Calculated properties

Compound & Space group & System & measured & Functional & Remark & Result \\
\hline
WPd$_3$ & Pmmn, orthorhombic & - & - & HSE06 & - & theoretical bandgap 0.00 eV \\
MnFe$_2$F$_8$ & I-42m, tetragonal & - & - & r2SCAN & not the ground state & V/N 11.5 A^3/atom \\
brownmillerite barium indate & - & substitutional Tl impurity at the In site (4-fold site), 12.5% Tl & Ba2In2O5 (Ima2): optical gap = 2.94 eV (at an unstated temperature, by diffuse reflectance spectroscopy, on a polycrystal) & r²SCANh & - & theoretical largest spacing between adjacent energy levels near the Fermi level 1.913 eV; theoretical energy gap between occupied and unoccupied states 1.913 eV \\
RuCo$_4$Ni & Amm2, orthorhombic & (110) face, 6.4 Å film & - & PBEsol & - & surface energy γ 3.05 J/m2 \\
Hf$_5$Zn & P4/mmm, tetragonal & - & - & LDA & doubtful: it includes the strain energy of another functional's geometry & formation energy 0.00 eV per atom \\
GaAlAsSb & P1, triclinic & neutral Sb antisite on the As site (site 2 of 3), 36-atom cell, from the pure elements & - & vdW-DF2 & doubtful: it includes the strain energy of another functional's geometry & defect formation energy 0.89 eV \\
Gd$_2$ZrO$_5$ & Cmcm, orthorhombic & - & - & TASK & - & max. atomic spin moment m$_s$ 6.741 μ_B \\
Mn$_6$Sn$_2$CN & C2/m, monoclinic & - & - & BEEF-vdW & doubtful: it includes the strain energy of another functional's geometry & enthalpy of mixing ΔH$_{mix}$ from the Cmcm end members Mn$_3$SnN and Mn$_3$SnC 0.850 meV atom⁻¹ \\
FrAsH & C2/m, monoclinic & neutral interstitial F, 36-atom cell & - & HSE06 & - & theoretical largest spacing between adjacent energy levels near the Fermi level 0.990 eV; theoretical energy gap between occupied and unoccupied states 0.000 eV \\
V10Co & C2/m & - & - & r2SCAN & - & theoretical bandgap 0.00 eV \\
Sc$_2$CoIn & P4/mmm, tetragonal & (110) face, 8.9 Å film & - & vdW-DF2 & - & net spin moment 0.05 μ_B/atom \\
Ta$_3$WMo & C2/m, monoclinic & (001) face, 11.1 Å film & - & r²SCAN+SOC & doubtful: it includes the strain energy of another functional's geometry & surface energy γ 3.58 J/m2 \\
CoTeS & P3m1, trigonal & nanosheet, 4 layers & - & HSE06 & doubtful & work function Φ 4.94 eV \\
LaSc2Al3 & P4/mmm & (110) surface, 7.3 Å film & - & r²SCAN+SOC & - & surface energy γ 1.21 J/m2 \\
HfZrPd$_2$Cu$_2$Al$_2$ & P-4m2, tetragonal & - & - & vdW-DF2 & - & density of states within about 0.4 eV of the Fermi energy 0.418 states/eV per atom \\
Cd$_2$ZnS$_2$Te & P3m1, trigonal & (11-20) face, 6.2 Å film & - & r2SCAN & - & mean nearest-neighbor separation 2.457 Å; geometric slab thickness excluding atomic radii 5.111 Å; shortest interatomic distance 2.294 Å \\
calcium hydride iodide (CaHI) & P4/nmm, tetragonal & nanosheet, 1 layer & - & PBEsol+D3(BJ) & - & electron affinity 2.73 eV \\
Pt$_3$Se$_4$Te$_2$ & - & substitutional vanadium impurity at the Pt site (next to 3 Se and 3 Te) in a sheet, 1 in 9 & - & PBEsol & doubtful & ionization energy 4.71 eV \\
Mg2CdY3Cu3 & Amm2 & - & - & PET-MAD-S 1.6 (machine-learned potential) & - & formation energy -0.27 eV per atom \\
Sc2MnNi3 & P63/mmc & - & - & PBEsol+DMFT & - & theoretical bandgap 0.00 eV \\
In$_7$AlP$_2$As$_6$ & Pmm2, orthorhombic & - & - & SOGGA11 & - & theoretical energy gap between occupied and unoccupied states 0.197 eV \\
B19 TiAu & Pmma, orthorhombic & (100) face, 4.6 Å film & - & r2SCAN & - & work function Φ 4.27 eV \\
Sn$_3$Ge$_3$Se$_4$Te$_2$ & Cm, monoclinic & - & - & rev-vdW-DF2 & doubtful: it includes the strain energy of another functional's geometry & formation energy -0.29 eV per atom \\
Cd$_3$ZnO$_4$ & Cmmm, orthorhombic & neutral O vacancy (next to 5 Cd and 1 Zn), 32-atom cell, from the pure elements & - & PBEsol & - & defect formation energy 2.85 eV \\
V$_5$Al$_4$ & I4/mmm, tetragonal & - & - & r2SCAN & - & V/N 14.1 A^3/atom \\
Sc6Zr3S2O & C2/m & - & - & r²SCAN+D3(BJ) & - & density of states within about 0.4 eV of the Fermi energy 0.879 states/eV per atom; enthalpy of mixing ΔH$_{mix}$ from the Cmmm end members Sc$_2$ZrO and Sc$_2$ZrS 24.46 meV atom⁻¹ \\
BeCdHgS$_3$ & P3m1, trigonal & (11-20) face, 3.9 Å film & - & LDA & - & electron affinity 4.16 eV \\
Hf$_3$Rh$_2$NiInAl$_2$ & Cm, monoclinic & neutral Rh vacancy, 27-atom cell, from the pure elements & - & PBEsol & - & defect formation energy 3.03 eV \\
Th3P4-type Pa$_3$As$_4$ & - & substitutional Bi impurity at the As site, 1 in 16 & - & r²SCAN+D3(BJ)-ATM & - & substitution energy E$_{sub}$ 2.12 eV \\
Zr$_2$Pd$_2$InSb & I-42d, tetragonal & - & - & r2SCAN & - & formation energy -0.84 eV per atom \\
Cs$_4$K$_3$RbHg$_4$Te$_4$ & P222, orthorhombic & - & - & HSE06 & - & theoretical bandgap 2.37 eV \\
CsBaIrH$_6$ & F-43m, cubic & (110) face, 5.8 Å film & - & WC & - & ionization energy 3.95 eV \\